In experiments on bulk GaAs (cubic, F-43m), the band gap is 1.4 eV (298 K). The (112̄0) surface of wurtzite gallium monoarsenide (P6₃mc, no. 186) (thickness t = 6.0 Å) was studied in r2SCAN, where its calculated lowest direct bandgap equals 1.580 eV.
Within MACE-MPA-0 (machine-learned potential), Zn₄TeSeS₂ (P4̄2m, no. 111) is found to have a polycrystalline shear wave velocity of 2.321 km s⁻¹ and a ΘD (elastic) of 269.9 K.
Within PBE, HfZrNi₂Sn₂ (R3m, no. 160) is found to have a calculated electronic band gap of 0.52 eV.
CoPd₃Ni₂ (C2/m, no. 12) was studied in LDA, where its unit cell dimension a equals 13.46 angstrom, its lattice parameter b equals 2.629 angstrom, its unit-cell parameter c equals 4.409 angstrom, its ρ equals 11.07 g/cm3, its mean NN distance equals 2.553 angstrom and its interaxial angle β in the conventional cell equals 107.7 deg.
Within r2SCAN, the Nb_Ir defect in pyrite-type iridium disulphide (substituted fraction x = 1/8) (remark: doubtful: it includes the strain energy of another functional's geometry) is found to have an energy of substitution of -1.89 eV.
Within LDA, Au₉Cd₃SnPb₂ (R3, no. 146) (remark: doubtful: it includes the strain energy of another functional's geometry) is found to have a formation energy from the elements of -0.09 eV/atom.
Within PBE, the (112̄0) surface of calcium subnitride (R3̄m, no. 166) (thickness t = 3.6 Å) (remark: doubtful) is found to have a DOS within ~0.2 eV of EF of 0.359 states/eV per atom.
In the lab, KMgF3 (Pm-3m) shows a = 4.01 Å (perovskite, cubic or pseudocubic cell). Within PBEsol, perovskite KMgF3 (Pm-3m) is found to have a unit cell dimension a of 3.991 angstrom.
The (100) surface of WMo (Cmmm, no. 65) (thickness t = 6.3 Å) was studied in rev-vdW-DF2 (remark: doubtful: it includes the strain energy of another functional's geometry), where its surface energy γ equals 3.95 J/m².
Within r2SCAN, the (110) surface of SnSi₃ (C2/m, no. 12) (H-passivated thin film, t = 3.9 Å) is found to have an electron affinity of 2.70 eV.
A sheet of AlGaTeSe was studied in r2SCAN, where its max. Γ phonon freq. (computed cell) equals 392.6 cm^-1.
Within LDA, the (001) surface of karrooite (MgTi2O5) (Cmcm) (10.1 Å film) is found to have an electron affinity of 4.40 eV.
In the lab, HfSe2 (P-3m1) shows a smallest direct gap of 2.02 eV (1T, reflectivity). Within PBE0@PBE, 1T-hafnium(IV) selenide (P3̄m1, no. 164) is found to have a calculated lowest direct bandgap of 2.928 eV.
The (100) surface of PdSe2 (Pa-3) (12.4 Å film) was studied in PBEsol, where its DOS within ~0.2 eV of EF equals 0.467 states/eV per atom.
A (110)-oriented film of cesium hexabromoplatinate(IV) (~8 Å thick, outermost Br replaced by I) was studied in PBEsol, where its electron affinity equals 4.75 eV.
Within LDA, the (111) surface of Mg₃Sn (Pm3̄m, no. 221) (thickness t = 12.8 Å) (remark: doubtful: it includes the strain energy of another functional's geometry) is found to have a surface energy γ of 0.64 J/m².